Computed values

crystal & symmetry & system & functional & remark & static permittivity & experiment \\
\hline
MgZnO2 & P4mm & +1.5% uniaxial strain along [001], other dimensions held & GGA-PBEsol & - & 17 & - \\
YF3 (yttrium fluoride) & P-3m1, No. 164 & - & GGA-PBEsol & - & 10 & YF3 (Pnma): static permittivity 9.723 (along b, 295 K, polarized infrared reflectance) \\
H2CdO2 & P-3m1 & -1.5% uniaxial strain along [0001] & PBE+D3(BJ) & - & 8 & - \\
ordered Mg0.75Zn0.25O & Pm-3m, No. 221 & uniaxially strained by +0.5% along [110] & GGA-PBE & - & 14 & - \\
SrBiO2I & Cmcm, No. 63 & +1% equibiaxial strain in (010), other strain components zero & GGA-PBEsol & - & 15 & - \\
B1 potassium hydride & - & - & GGA-PBEsol & - & 8 & - \\
Li2ClBr & P3m1 & -1% biaxial strain in the (0001) plane & r2SCAN meta-GGA & - & 5 & - \\
Ba3S2Se & P-6m2, No. 187 & - & GGA-PBEsol & - & 14 & - \\
SrSnO2 & R3m & - & GGA-PBE & - & 17 & - \\
ordered Mg0.5Zn0.5Se & P3m1, No. 156 & - & DFT-LDA & - & 9 & - \\
Al3PAs2 & P3m1 & - & GGA-PBEsol & - & 11 & - \\
titanium dioxide-II & Pbcn, No. 60 & uniaxially strained by -0.8% along [001] & GGA-PBEsol & - & 62 & unstrained TiO2 (phase not stated): static permittivity 90 (ceramic, 293 K) \\
ScGaN2 & R-3m & - & GGA-PBE & - & 53 & - \\
ordered YSc0.5In0.5N2 & Cm, No. 8 & +2% equibiaxial strain in (001), other strain components zero & GGA-PBEsol & doubtful & 81 & - \\
Ga2AlN3 & I-4m2, No. 119 & strained +4.5% in shear between [100] and [001] & GGA-PBEsol & - & 10 & - \\
ZrOS (zirconium oxysulfide) & P2_13, No. 198 & - & GGA-PBEsol & - & 18 & - \\
Rb4GaTaF12 & P-3m1, No. 164 & - & GGA-PBEsol & - & 7 & - \\
PbZn3SeSTe2 & Cm & - & GGA-PBE & doubtful & 15 & - \\
ordered Hf0.5Zr0.5S2 & P-3m1, No. 164 & with the lattice vectors of HfTiS4 & PBE+D3(BJ) & doubtful & 39 & - \\
ordered Cs0.5K0.5Cl0.5I0.5 & R3m, No. 160 & - & GGA-PBE & - & 6 & - \\
K2PtF6 (potassium hexafluoroplatinate(IV)) & P-3m1, No. 164 & - & GGA-PBE & - & 9 & - \\
wurtzite aluminum nitride & - & +1.5% biaxial strain parallel to (0001) & GGA-PBEsol & - & 9 & unstrained AlN (2H, P63mc): static permittivity 8.5 \\
ordered In0.5Sc0.25Al0.25N & Pm, No. 6 & - & GGA-PBEsol & doubtful & 12 & - \\
wurtzite H4NF & - & +1% equibiaxial strain in (0001), other strain components zero & DFT-LDA & - & 4 & - \\
NiAs-type magnesium telluride & P6_3/mmc, No. 194 & - & r2SCAN meta-GGA & - & 18 & MgTe (β, wurtzite, P63mc): static permittivity 6.1 \\
high quartz (silica) & - & - & GGA-PBE & - & 5 & SiO2 (amorphous): static permittivity 3.75 (300 K) \\
rock-salt LiCl & Fm-3m & +4.5% biaxial strain in the (110) plane & r2SCAN meta-GGA & - & 26 & unstrained LiCl (Fm-3m): static permittivity 11.05 (static) \\
CaMg2Sb2 & P-3m1 & +2.4% biaxial strain in the (10-10) plane, other dimensions held & GGA-PBEsol & - & 18 & - \\
PbF2 (lead(II) fluoride) & Fm-3m, No. 225 & -1.5% biaxial strain parallel to (111) & GGA-PBEsol & - & 27 & unstrained PbF2 (cubic, Fm-3m): static permittivity 29.3 \\
K3Cl2I & P-6m2, No. 187 & at a pressure of 4 GPa & DFT-LDA & - & 4 & - \\
Al2SeS & P-6m2 & at 1 GPa & PBE+D3(BJ) & - & 9 & - \\
Mg2ZnO3 & P-3m1, No. 164 & -1.5% [0001] uniaxial strain, lateral dimensions fixed & r2SCAN meta-GGA & - & 13 & - \\